Simulation summary

2H-GaAs, +1.5% equibiaxial strain in (11-20) by r2SCAN (remark: without LO-TO splitting) → highest phonon wavenumber at q = 0 (without LO–TO splitting) 262 cm-1; vs experiment: GaAs (P63mc): highest zone-centre phonon = 267 cm⁻¹ (nanostructure, Raman scattering at room temperature)
tetragonal CaPtNiSi2 [I-4m2, no. 119] by r2SCAN (remark: without LO-TO splitting) → highest phonon wavenumber at q = 0 (without LO–TO splitting) 390 cm-1
trigonal Ca3Mg2Cu2As4 [P-3m1, no. 164] by LDA+SOC (remark: without LO-TO splitting) → highest phonon wavenumber at q = 0 (without LO–TO splitting) 311 cm-1
rhombohedral InGa4P2Sb3 [R3m, no. 160] by r2SCAN (remark: without LO-TO splitting) → highest phonon wavenumber at q = 0 (without LO–TO splitting) 354 cm-1
KSnH [P21/m] by PBEsol+SOC (remark: without LO-TO splitting) → highest phonon wavenumber at q = 0 (without LO–TO splitting) 1460 cm-1
trigonal Al6P3AsSb2 [P3m1, no. 156], +0.5% strain applied along the [0001] axis by r2SCAN (remark: without LO-TO splitting) → highest phonon wavenumber at q = 0 (without LO–TO splitting) 449 cm-1
hexagonal Y2LaSi6 [P6/mmm, no. 191] by PET-OMat-S (machine-learned potential) (remark: without LO-TO splitting) → highest phonon wavenumber at q = 0 (without LO–TO splitting) 424 cm-1
tetragonal YCo2Ge2 [I4/mmm, no. 139], -3% equibiaxial strain in (001) by r2SCAN (remark: without LO-TO splitting) → highest phonon wavenumber at q = 0 (without LO–TO splitting) 332 cm-1